crystal & symmetry & system & theory & remark & result & expt. \\
\hline
WO3 & Pm-3m & at 20 GPa & MS-B86bl & doubtful & electron band mass 0.24 m₀ & WO3 (P21/c) at ambient pressure: electron mass = 0.9 m_e (298 K, approximate value) \\
UNi$_{2}$Ge$_{2}$ & I4/mmm, No. 139 & (100) in-plane biaxial strain of +1% & DFT-PBEsol & - & average volume per atom 16 Å³/atom & unstrained UNi2Ge2 (I4/mmm): volume = 15.96 Å³/atom (diffraction) \\